Formula & Space group & Case & Theory & Remark & V/N [A^3/atom] & experimental value \\
\hline
Y$_{3}$Fe$_{2}$In & No. 123 & - & HSE06 & doubtful: it relaxed to a cell whose proportions differ from the given one's by over 8% & 24.1 & - \\
Cd$_{5}$SSe$_{3}$Te & No. 160 & - & Stillinger-Weber (force field) & - & 28.2 & - \\
Co$_{4}$NiAu & No. 123 & - & HSE06 & - & 12.8 & - \\
NbAu$_{2}$Ag & No. 123 & - & PBEsol & - & 16.9 & - \\
NbAs$_{2}$ & No. 181 & - & PBEsol & - & 16.4 & NbAs2 (C2/m): volume = 18.01 Å³/atom (295 K, diffraction) \\
rock-salt TlBr & Fm-3m & - & CHGNet 0.3.0 (machine-learned potential) & - & 39.1 & TlBr (Pm-3m): volume = 31.52 Å³/atom (diffraction) \\
LaBiO$_{2}$I$_{2}$ & No. 99 & - & r²SCAN+D3(BJ) & - & 25.5 & - \\
Hf$_{2}$Zr$_{3}$NbN$_{6}$ & No. 187 & - & r2SCAN & - & 11.7 & - \\
LaInSi$_{2}$ & No. 164 & ε$_{biax}$ = -4.5% in the (11-20) plane & HSE06 & - & 22.4 & - \\
V3Se2 & I4/mmm & - & r²SCAN+rVV10 & - & 16.4 & - \\
Cs$_{2}$HgClBr$_{3}$ & No. 71 & ε$_{biax}$ = -0.5% in the (100) plane & PBEsol & - & 37.1 & - \\
Ti$_{6}$ZnAs$_{2}$ & No. 189 & - & mBEEF & - & 15.9 & - \\
In$_{2}$Al$_{3}$As$_{5}$ & No. 119 & - & PBEsol & - & 24.9 & - \\
LaPtN & No. 131 & - & MACE-MPA-0 (machine-learned potential) & - & 18.5 & - \\
rhombohedral Ge₄SSeTe₂ & #160 & under biaxial strain of -1.5% in the (0001) plane & PBEsol & - & 23.0 & - \\
MoPt$_{2}$ & No. 139 & - & PBEsol & - & 15.2 & MoPt2 (Immm): volume = 15.06 Å³/atom (diffraction) \\
Y2PdCd & P4/mmm & - & LDA & - & 22.0 & - \\
Na$_{2}$TlInI$_{4}$ & No. 10 & - & PBEsol & - & 36.7 & - \\
rhombohedral InGaAl₂N₄ & #166 & under uniaxial strain of -1% in the [0001] direction & PBEsol & - & 9.6 & - \\
SrOs$_{2}$O$_{6}$ & No. 162 & - & MACE-MPA-0 (machine-learned potential) & - & 14.7 & - \\
PtAl$_{6}$ & No. 12 & - & r2SCAN & - & 15.4 & - \\
In$_{3}$Ga$_{3}$S$_{3}$Te$_{2}$Se & No. 157 & - & rVV10 & - & 28.5 & - \\
TiSiC2 & P3m1 & at 3 GPa & PBEsol & - & 11.3 & - \\
InGaS$_{2}$ & No. 140 & - & r²SCAN+rVV10 & - & 22.5 & - \\